Calculated properties

| Formula | Space group | System | Theory | Mean atomic volume [Å³/atom] | lab value |
|---|---|---|---|---|---|
| monoclinic MgVI$_{4}$ | #10 | - | rev-vdW-DF2 | 33 | - |
| monoclinic Ni$_{2}$Ti$_{3}$O$_{8}$ | #12 | - | r2SCAN | 11 | - |
| Hg2Zn3Se2STe2 | P1 | P1 order with 54% unlike pairs | SevenNet-l3i5 (machine-learned potential) | 28 | - |
| monoclinic In$_{5}$GaAl$_{2}$N$_{4}$As$_{4}$ | #6 | - | r2SCAN | 20 | - |
| orthorhombic BaAlInPo$_{4}$ | #23 | - | PBEsol | 37 | - |
| monoclinic Pd$_{3}$Co$_{4}$Ni | #6 | - | PBEsol | 12 | - |
| cubic lanthanum zirconate (La$_{2}$Zr$_{2}$O$_{7}$) | #227 | - | r2SCAN | 14 | volume = 14.35 Å³/atom (diffraction) |
| monoclinic CsAgS$_{3}$ | #15 | +1% (001) biaxial strain | r2SCAN | 29 | - |
| Ti3NbCu2 | P4/mmm | - | PBEsol | 15 | - |
| KLaZrSnO6 | I-4 | -2% biaxial strain in the (110) plane | PBEsol | 13 | - |
| RhPt8 | I4/mmm | - | r2SCAN | 15 | - |
| tetragonal BaSr$_{2}$Ti$_{3}$O$_{9}$ | #123 | +1% (100) biaxial strain | PET-OMAD-S (machine-learned potential) | 12 | - |